Formula & Symmetry & Case & Method & Calculated smallest direct gap [eV] & expt. \\
\hline
ordered W$_{0.5}$Mo$_{0.5}$S$_2$ & Pm, No. 6 & (001) biaxial strain, ε$_∥$ = +1%, ε$_⊥$ = 0 & GW (G₀W₀@PBE) & 2.086 & unstrained W0.5Mo0.5S2 (alloy, P63/mmc): smallest direct gap 1.85 eV (photoluminescence) \\